{"compound": "Co2PtPd8", "space_group": "C2/m", "method": "EAM (force field)", "Voigt–Reuss–Hill shear modulus [GPa]": 61.16, "Young's modulus E in the Hill approximation [GPa]": 166.4, "ν_VRH": 0.361, "longitudinal sound velocity vl (polycrystalline) [km s⁻¹]": 4.750, "transverse acoustic velocity vT in polycrystalline form [km s⁻¹]": 2.217, "elastic Debye temperature θD [K]": 307.5}
{"compound": "SrAuAs", "space_group": "P63/mmc", "system": "with the lattice vectors of SrAuP", "method": "vdW-DF3-opt2", "Voigt–Reuss–Hill shear modulus [GPa]": 42.45, "Young's modulus E in the Hill approximation [GPa]": 109.5, "elastic constant C11 [GPa]": 196.2, "elastic constant C12 [GPa]": 101.8, "elastic constant C13 [GPa]": 42.13, "elastic constant C33 [GPa]": 95.66}
{"compound": "Bi4Te2S", "space_group": "R-3m", "method": "r²SCAN+D3(BJ)", "Voigt–Reuss–Hill shear modulus [GPa]": 17.83, "Young's modulus E in the Hill approximation [GPa]": 45.29, "elastic constant C11 [GPa]": 76.49, "elastic constant C12 [GPa]": 23.32, "elastic constant C13 [GPa]": 24.48, "elastic constant C33 [GPa]": 30.13}
{"compound": "Rb2Cu2STe", "space_group": "Amm2", "method": "PET-MAD-S 1.6 (machine-learned potential)", "Voigt–Reuss–Hill shear modulus [GPa]": 7.11, "Young's modulus E in the Hill approximation [GPa]": 18.61, "ν_VRH": 0.310, "longitudinal sound velocity vl (polycrystalline) [km s⁻¹]": 2.638, "transverse acoustic velocity vT in polycrystalline form [km s⁻¹]": 1.385, "elastic Debye temperature θD [K]": 142.1}
{"compound": "SrMnGa3", "space_group": "Pm-3m", "method": "GGA-PBEsol", "Voigt–Reuss–Hill shear modulus [GPa]": 38.72, "Young's modulus E in the Hill approximation [GPa]": 97.77, "maximum local spin moment [Bohr magnetons]": 1.158, "ν_VRH": 0.263, "longitudinal sound velocity vl (polycrystalline) [km s⁻¹]": 4.536, "transverse acoustic velocity vT in polycrystalline form [km s⁻¹]": 2.574}
{"compound": "Ti4InPbN2", "space_group": "P-6m2", "method": "PET-MAD-S 1.6 (machine-learned potential)", "Voigt–Reuss–Hill shear modulus [GPa]": 62.72, "Young's modulus E in the Hill approximation [GPa]": 158.8, "elastic constant C11 [GPa]": 208.7, "elastic constant C12 [GPa]": 78.01, "elastic constant C13 [GPa]": 65.90, "elastic constant C33 [GPa]": 184.1}
{"compound": "Bi2Sb4O8BrCl", "space_group": "I4/mmm", "method": "SevenNet-l3i5 (machine-learned potential)", "Voigt–Reuss–Hill shear modulus [GPa]": 23.64, "Young's modulus E in the Hill approximation [GPa]": 61.88, "elastic constant C11 [GPa]": 164.1, "elastic constant C12 [GPa]": 31.87, "elastic constant C13 [GPa]": 20.15, "elastic constant C33 [GPa]": 64.28}
{"compound": "RhPtAl2", "space_group": "P4/mmm", "method": "PET-OMat-S (machine-learned potential)", "Voigt–Reuss–Hill shear modulus [GPa]": 78.32, "Young's modulus E in the Hill approximation [GPa]": 206.1, "elastic constant C11 [GPa]": 271.8, "elastic constant C12 [GPa]": 129.5, "elastic constant C13 [GPa]": 156.7, "elastic constant C33 [GPa]": 245.6}
{"compound": "Co3AgCu4", "space_group": "P2/m", "method": "EAM (force field)", "Voigt–Reuss–Hill shear modulus [GPa]": 39.15, "Young's modulus E in the Hill approximation [GPa]": 106.7, "ν_VRH": 0.362, "longitudinal sound velocity vl (polycrystalline) [km s⁻¹]": 4.483, "transverse acoustic velocity vT in polycrystalline form [km s⁻¹]": 2.084, "elastic Debye temperature θD [K]": 301.8}
{"compound": "W3Ir2Ni", "space_group": "P4/mmm", "method": "PET-OMat-S (machine-learned potential)", "Voigt–Reuss–Hill shear modulus [GPa]": 146.4, "Young's modulus E in the Hill approximation [GPa]": 376.5, "elastic constant C11 [GPa]": 578.2, "elastic constant C12 [GPa]": 110.8, "elastic constant C13 [GPa]": 205.5, "elastic constant C33 [GPa]": 443.5}
{"compound": "BiSbTe", "space_group": "Pnma", "method": "PET-MAD-S 1.6 (machine-learned potential)", "Voigt–Reuss–Hill shear modulus [GPa]": 12.66, "Young's modulus E in the Hill approximation [GPa]": 31.81, "ν_VRH": 0.256, "longitudinal sound velocity vl (polycrystalline) [km s⁻¹]": 2.286, "transverse acoustic velocity vT in polycrystalline form [km s⁻¹]": 1.309, "elastic Debye temperature θD [K]": 133.2}
{"compound": "InAl5P2As4", "space_group": "P3m1", "method": "PET-OMAD-S (machine-learned potential)", "Voigt–Reuss–Hill shear modulus [GPa]": 34.66, "Young's modulus E in the Hill approximation [GPa]": 89.10, "elastic constant C11 [GPa]": 121.6, "elastic constant C12 [GPa]": 46.42, "elastic constant C13 [GPa]": 37.88, "elastic constant C33 [GPa]": 135.4}
{"compound": "TaB2", "space_group": "R-3m", "method": "PET-OMat-S (machine-learned potential)", "Voigt–Reuss–Hill shear modulus [GPa]": 197.5, "Young's modulus E in the Hill approximation [GPa]": 474.6, "elastic constant C11 [GPa]": 500.3, "elastic constant C12 [GPa]": 85.53, "elastic constant C13 [GPa]": 182.5, "elastic constant C33 [GPa]": 492.3, "lab value": "TaB2 (P6/mmm): shear modulus 228 GPa (powder), Young's modulus 551 GPa"}
{"compound": "SrScNi2Ga2", "space_group": "P-3m1", "system": "on the lattice of SrScPt2Ga2", "method": "SevenNet-l3i5 (machine-learned potential)", "remark": "doubtful: a control may not isolate what it is meant to, or may not be quite as described", "Voigt–Reuss–Hill shear modulus [GPa]": 13.38, "Young's modulus E in the Hill approximation [GPa]": 35.82, "elastic constant C11 [GPa]": 66.80, "elastic constant C12 [GPa]": 31.12, "elastic constant C13 [GPa]": 21.50, "elastic constant C33 [GPa]": 55.24}
{"compound": "Ru2Ni", "space_group": "C2/m", "method": "SevenNet-0 (machine-learned potential)", "Voigt–Reuss–Hill shear modulus [GPa]": 30.28, "Young's modulus E in the Hill approximation [GPa]": 87.48, "ν_VRH": 0.445, "longitudinal sound velocity vl (polycrystalline) [km s⁻¹]": 5.231, "transverse acoustic velocity vT in polycrystalline form [km s⁻¹]": 1.650, "elastic Debye temperature θD [K]": 238.0}
{"compound": "Cs3KAg2P2", "space_group": "Pm", "method": "PET-MAD-S 1.6+D3(BJ) (machine-learned potential)", "Voigt–Reuss–Hill shear modulus [GPa]": 11.11, "Young's modulus E in the Hill approximation [GPa]": 28.59, "ν_VRH": 0.287, "longitudinal sound velocity vl (polycrystalline) [km s⁻¹]": 2.843, "transverse acoustic velocity vT in polycrystalline form [km s⁻¹]": 1.554, "elastic Debye temperature θD [K]": 162.0}
{"compound": "InGa2AuP4", "space_group": "P-42m", "method": "GFN1-xTB (tight binding)", "Voigt–Reuss–Hill shear modulus [GPa]": 19.34, "Young's modulus E in the Hill approximation [GPa]": 53.31, "elastic constant C11 [GPa]": 82.95, "elastic constant C12 [GPa]": 67.30, "elastic constant C13 [GPa]": 63.39, "elastic constant C33 [GPa]": 104.4}
{"compound": "Ir3Co4Rh", "space_group": "P4mm", "method": "MACE-MPA-0 (machine-learned potential)", "Voigt–Reuss–Hill shear modulus [GPa]": 141.7, "Young's modulus E in the Hill approximation [GPa]": 362.6, "elastic constant C11 [GPa]": 499.0, "elastic constant C12 [GPa]": 128.6, "elastic constant C13 [GPa]": 212.6, "elastic constant C33 [GPa]": 367.9}
{"compound": "Cu3AgZn", "space_group": "C2/c", "method": "PET-OMat-S (machine-learned potential)", "Voigt–Reuss–Hill shear modulus [GPa]": 29.12, "Young's modulus E in the Hill approximation [GPa]": 80.73, "ν_VRH": 0.386, "longitudinal sound velocity vl (polycrystalline) [km s⁻¹]": 4.188, "transverse acoustic velocity vT in polycrystalline form [km s⁻¹]": 1.803, "elastic Debye temperature θD [K]": 254.8}
{"compound": "WTa2Si2C5", "space_group": "R3m", "method": "PET-OMAD-S (machine-learned potential)", "Voigt–Reuss–Hill shear modulus [GPa]": 74.45, "Young's modulus E in the Hill approximation [GPa]": 200.3, "elastic constant C11 [GPa]": 340.1, "elastic constant C12 [GPa]": 129.6, "elastic constant C13 [GPa]": 153.2, "elastic constant C33 [GPa]": 404.5}
{"compound": "AuCoS2", "space_group": "P2/c", "method": "optB88-vdW", "Voigt–Reuss–Hill shear modulus [GPa]": 38.96, "Young's modulus E in the Hill approximation [GPa]": 104.4, "ν_VRH": 0.340, "longitudinal sound velocity vl (polycrystalline) [km s⁻¹]": 4.544, "transverse acoustic velocity vT in polycrystalline form [km s⁻¹]": 2.237, "elastic Debye temperature θD [K]": 290.5}
{"compound": "Mn2FePb", "space_group": "P4/mmm", "method": "MACE-MPA-0 (machine-learned potential)", "remark": "doubtful: it relaxed to a cell whose proportions differ from the given one's by over 8%", "Voigt–Reuss–Hill shear modulus [GPa]": 42.96, "Young's modulus E in the Hill approximation [GPa]": 109.5, "elastic constant C11 [GPa]": 121.7, "elastic constant C12 [GPa]": 65.80, "elastic constant C13 [GPa]": 60.18, "elastic constant C33 [GPa]": 115.3}
{"compound": "NaBiS2", "space_group": "Cm", "method": "PET-OMAD-S (machine-learned potential)", "Voigt–Reuss–Hill shear modulus [GPa]": 19.01, "Young's modulus E in the Hill approximation [GPa]": 48.31, "maximum zone-centre phonon frequency ω_max of the modelled cell [cm-1]": 275.4, "energy difference ΔE with respect to the R3m arrangement having 40% dissimilar-atom pairs [meV/atom]": 72.16, "ν_VRH": 0.271, "longitudinal sound velocity vl (polycrystalline) [km s⁻¹]": 3.404}
{"compound": "C5As4", "space_group": "R3c", "method": "PET-MAD-S 1.6+D3(BJ) (machine-learned potential)", "remark": "doubtful: the cell is unstable against strain in DFT", "Voigt–Reuss–Hill shear modulus [GPa]": 8.00, "Young's modulus E in the Hill approximation [GPa]": 17.53, "elastic constant C11 [GPa]": 17.22, "elastic constant C12 [GPa]": 6.44, "elastic constant C13 [GPa]": -5.17, "elastic constant C33 [GPa]": 39.36}
{"compound": "Rb3TcH6", "space_group": "Fm-3m", "method": "GGA-PBEsol", "Voigt–Reuss–Hill shear modulus [GPa]": 13.97, "Young's modulus E in the Hill approximation [GPa]": 34.95, "elastic constant C11 [GPa]": 50.23, "elastic constant C12 [GPa]": 9.96, "elastic constant C44 [GPa]": 10.90, "ν_VRH": 0.251}
{"compound": "Pt8Al", "space_group": "I4/mmm", "method": "GFN1-xTB (tight binding)", "Voigt–Reuss–Hill shear modulus [GPa]": 30.95, "Young's modulus E in the Hill approximation [GPa]": 87.86, "elastic constant C11 [GPa]": 236.3, "elastic constant C12 [GPa]": 153.1, "elastic constant C13 [GPa]": 159.2, "elastic constant C33 [GPa]": 216.8}
{"compound": "HfTa3C2", "space_group": "C2/m", "method": "PET-MAD-S 1.6 (machine-learned potential)", "Voigt–Reuss–Hill shear modulus [GPa]": 118.8, "Young's modulus E in the Hill approximation [GPa]": 301.1, "ν_VRH": 0.267, "longitudinal sound velocity vl (polycrystalline) [km s⁻¹]": 5.088, "transverse acoustic velocity vT in polycrystalline form [km s⁻¹]": 2.868, "elastic Debye temperature θD [K]": 391.5}
{"compound": "HfV2SiC4", "space_group": "P3m1", "method": "PET-OMAD-S (machine-learned potential)", "Voigt–Reuss–Hill shear modulus [GPa]": 72.65, "Young's modulus E in the Hill approximation [GPa]": 192.1, "elastic constant C11 [GPa]": 296.8, "elastic constant C12 [GPa]": 170.9, "elastic constant C13 [GPa]": 112.5, "elastic constant C33 [GPa]": 253.8}
{"compound": "YLuSc2O6", "space_group": "P-3m1", "method": "MACE-MPA-0 (machine-learned potential)", "Voigt–Reuss–Hill shear modulus [GPa]": 65.00, "Young's modulus E in the Hill approximation [GPa]": 169.7, "elastic constant C11 [GPa]": 225.9, "elastic constant C12 [GPa]": 115.7, "elastic constant C13 [GPa]": 103.4, "elastic constant C33 [GPa]": 212.4}
{"compound": "TiNbO4", "space_group": "C2/m", "method": "SevenNet-0 (machine-learned potential)", "Voigt–Reuss–Hill shear modulus [GPa]": 35.77, "Young's modulus E in the Hill approximation [GPa]": 98.92, "ν_VRH": 0.383, "longitudinal sound velocity vl (polycrystalline) [km s⁻¹]": 6.633, "transverse acoustic velocity vT in polycrystalline form [km s⁻¹]": 2.892, "elastic Debye temperature θD [K]": 410.9}
{"compound": "CSe2", "space_group": "C2/c", "method": "rVV10", "Voigt–Reuss–Hill shear modulus [GPa]": 4.17, "Young's modulus E in the Hill approximation [GPa]": 10.89, "ν_VRH": 0.306}
{"compound": "La4Zr3TiBi2Sb2", "space_group": "C2", "method": "PET-OMat-S (machine-learned potential)", "Voigt–Reuss–Hill shear modulus [GPa]": 29.10, "Young's modulus E in the Hill approximation [GPa]": 76.09, "ν_VRH": 0.307, "longitudinal sound velocity vl (polycrystalline) [km s⁻¹]": 3.737, "transverse acoustic velocity vT in polycrystalline form [km s⁻¹]": 1.971, "elastic Debye temperature θD [K]": 215.0}